{"compound": "RbAu intermetallic", "space_group": "Pm-3m", "method": "MACE-MPA-0 (machine-learned potential)", "mean atomic volume [Å3/atom]": 36.5, "lab value": "volume = 34.64 Å³/atom (diffraction)"}
{"compound": "ordered Ge0.375Si0.625", "space_group": "Pm", "method": "GGA-PBE", "mean atomic volume [Å3/atom]": 21.5}
{"compound": "cubic CsPbBr3", "space_group": "Pm-3m", "method": "r²SCAN+D3(BJ)", "mean atomic volume [Å3/atom]": 41.3, "lab value": "volume = 40.45 Å³/atom (diffraction)"}
{"compound": "SrSi2", "space_group": "P4332", "method": "r²SCAN", "mean atomic volume [Å3/atom]": 23.3, "lab value": "volume = 23.04 Å³/atom (diffraction)"}
{"compound": "ScInO3", "space_group": "R-3", "method": "GGA-PBE", "mean atomic volume [Å3/atom]": 12.5}
{"compound": "gold beryllium antimonide (AuBeSb)", "space_group": "P63mc", "method": "GGA-PBEsol", "mean atomic volume [Å3/atom]": 19.6}
{"compound": "LaYRu6B4", "space_group": "P6/mmm", "method": "MACE-MPA-0 (machine-learned potential)", "mean atomic volume [Å3/atom]": 13.7}
{"compound": "titanium chromium tungsten carbide (Ti2CrWC4)", "space_group": "R-3m", "method": "GGA-PBEsol", "mean atomic volume [Å3/atom]": 9.5}